* SrOsO$_5$ [P2$_1$2$_1$2$_1$, No. 19], (100) face: r2SCAN+rVV10 ionization energy (IE) calculated with a semilocal XC functional 6.35 eV, semi-local DFT electron affinity (EA) 4.41 eV
* CsAs$_4$O$_6$I [P6/mmm, No. 191], (0001) face: r2SCAN+rVV10 ionization energy (IE) calculated with a semilocal XC functional 6.19 eV, semi-local DFT electron affinity (EA) 3.17 eV
* beta-HfNI, (0001) face: r2SCAN+rVV10 ionization energy (IE) calculated with a semilocal XC functional 5.29 eV, semi-local DFT electron affinity (EA) 4.07 eV
* ThNI [P4/nmm, No. 129], (001) face: r2SCAN+rVV10 ionization energy (IE) calculated with a semilocal XC functional 6.12 eV, semi-local DFT electron affinity (EA) 3.15 eV
* BaSnI4 [C2/m], (010) surface, atoms: as cut: r2SCAN+rVV10 ionization energy (IE) calculated with a semilocal XC functional 5.37 eV, semi-local DFT electron affinity (EA) 2.93 eV
* CaPb(BO$_3$)$_2$ [R$\bar{3}$, No. 148], (10$\bar{1}$4) face: r2SCAN+rVV10 ionization energy (IE) calculated with a semilocal XC functional 7.22 eV, semi-local DFT electron affinity (EA) 4.37 eV
* CdGa$_2$S$_4$ [P$\bar{4}$m2, No. 115], (001) face: r2SCAN+rVV10 ionization energy (IE) calculated with a semilocal XC functional 6.52 eV, semi-local DFT electron affinity (EA) 5.41 eV
* Li$_2$PdCl$_6$ [R$\bar{3}$, No. 148], (0001) face: r2SCAN+rVV10 ionization energy (IE) calculated with a semilocal XC functional 8.17 eV, semi-local DFT electron affinity (EA) 6.25 eV
* BiWO4Cl [P4/nmm], (001) surface: r2SCAN+rVV10 ionization energy (IE) calculated with a semilocal XC functional 8.48 eV, semi-local DFT electron affinity (EA) 7.25 eV
* ZnSbO$_2$Br [P4mm, No. 99], (100) face: r2SCAN+rVV10 ionization energy (IE) calculated with a semilocal XC functional 6.88 eV, semi-local DFT electron affinity (EA) 4.51 eV
* MgSnI$_4$ [P$\bar{3}$m1, No. 164], (0001) face: r2SCAN+rVV10 ionization energy (IE) calculated with a semilocal XC functional 5.53 eV, semi-local DFT electron affinity (EA) 3.23 eV
* Tl(BF$_4$)F$_2$ [P2$_1$/c, No. 14], (001) face: r2SCAN+rVV10 ionization energy (IE) calculated with a semilocal XC functional 11.21 eV, semi-local DFT electron affinity (EA) 8.48 eV
* vacancy-ordered double perovskite K2PdCl6 [Fm-3m], (111) surface, atoms: as cut: r2SCAN+rVV10 ionization energy (IE) calculated with a semilocal XC functional 6.66 eV, semi-local DFT electron affinity (EA) 5.34 eV
* Zn$_2$SiSe$_4$ [I$\bar{4}$, No. 82], (100) face: r2SCAN+rVV10 ionization energy (IE) calculated with a semilocal XC functional 6.34 eV, semi-local DFT electron affinity (EA) 4.05 eV
* Al$_4$GeAs$_2$I$_2$ [C222$_1$, No. 20], (010) face: r2SCAN+rVV10 ionization energy (IE) calculated with a semilocal XC functional 4.74 eV, semi-local DFT electron affinity (EA) 3.04 eV
* rosiaite-type PbSb$_2$O$_6$, (11$\bar{2}$0) face: r2SCAN+rVV10 ionization energy (IE) calculated with a semilocal XC functional 6.89 eV, semi-local DFT electron affinity (EA) 4.24 eV
* K$_2$LiP [P6$_3$/mmc, No. 194], (11$\bar{2}$0) face, atoms: as cut: r2SCAN+rVV10 ionization energy (IE) calculated with a semilocal XC functional 3.77 eV, semi-local DFT electron affinity (EA) 2.68 eV
* defect chalcopyrite CdAl$_2$Te$_4$, (100) face: r2SCAN+rVV10 ionization energy (IE) calculated with a semilocal XC functional 6.16 eV, semi-local DFT electron affinity (EA) 4.06 eV
* Sn$_2$OS [P4/nmm, No. 129], (001) face: r2SCAN+rVV10 ionization energy (IE) calculated with a semilocal XC functional 4.60 eV, semi-local DFT electron affinity (EA) 3.28 eV
* LiGaSnS$_4$ [I$\bar{4}$, No. 82], (100) face: r2SCAN+rVV10 ionization energy (IE) calculated with a semilocal XC functional 7.13 eV, semi-local DFT electron affinity (EA) 4.38 eV
* SbO(PO4) [C2/c], (110) surface, atoms: as cut: r2SCAN+rVV10 ionization energy (IE) calculated with a semilocal XC functional 11.41 eV, semi-local DFT electron affinity (EA) 7.63 eV
* ZnMoO4 [P2/c], (010) surface: r2SCAN+rVV10 ionization energy (IE) calculated with a semilocal XC functional 7.28 eV, semi-local DFT electron affinity (EA) 4.78 eV
* Rb2Ca2Mg3(CO3)6 [R-3], (0001) surface: r2SCAN+rVV10 ionization energy (IE) calculated with a semilocal XC functional 2.25 eV, semi-local DFT electron affinity (EA) -2.70 eV
* TiO$_2$(B), (001) face: r2SCAN+rVV10 ionization energy (IE) calculated with a semilocal XC functional 7.51 eV, semi-local DFT electron affinity (EA) 4.29 eV; vs expt.: TiO2 (P42/mnm): ionisation energy = 7.57 eV (single crystal, (001) face, UPS work function plus XPS valence-band edge); TiO2 (rutile, P42/mnm): electron affinity = 3.9 eV (approximate)
* LaBi$_2$O$_4$I [P4/mmm, No. 123], (001) face: r2SCAN+rVV10 ionization energy (IE) calculated with a semilocal XC functional 6.87 eV, semi-local DFT electron affinity (EA) 5.23 eV
* BN [P$\bar{6}$m2, No. 187], (0001) face: r2SCAN+rVV10 ionization energy (IE) calculated with a semilocal XC functional 6.06 eV, semi-local DFT electron affinity (EA) 1.17 eV; vs expt.: BN (cubic, F-43m): electron affinity = -0.3 eV
* TaIrGe [F$\bar{4}$3m, No. 216], (110) face: r2SCAN+rVV10 ionization energy (IE) calculated with a semilocal XC functional 4.93 eV, semi-local DFT electron affinity (EA) 3.76 eV
* AlGe$_{14}$VO$_{32}$ [Cmmm, No. 65], (110) face: r2SCAN+rVV10 ionization energy (IE) calculated with a semilocal XC functional 8.39 eV, semi-local DFT electron affinity (EA) 7.17 eV
* NbS$_2$Cl$_2$ [P$\bar{1}$, No. 2], (001) face: r2SCAN+rVV10 ionization energy (IE) calculated with a semilocal XC functional 5.78 eV, semi-local DFT electron affinity (EA) 4.03 eV
* Tl$_2$ICl [P4/mmm, No. 123], (110) face: r2SCAN+rVV10 ionization energy (IE) calculated with a semilocal XC functional 5.71 eV, semi-local DFT electron affinity (EA) 3.67 eV
* BaHg$_2$CdS$_4$ [I222, No. 23], (010) face: r2SCAN+rVV10 ionization energy (IE) calculated with a semilocal XC functional 6.76 eV, semi-local DFT electron affinity (EA) 5.06 eV
* UO$_2$(SeO$_3$) [P2$_1$/m, No. 11], (100) face: r2SCAN+rVV10 ionization energy (IE) calculated with a semilocal XC functional 7.28 eV, semi-local DFT electron affinity (EA) 4.88 eV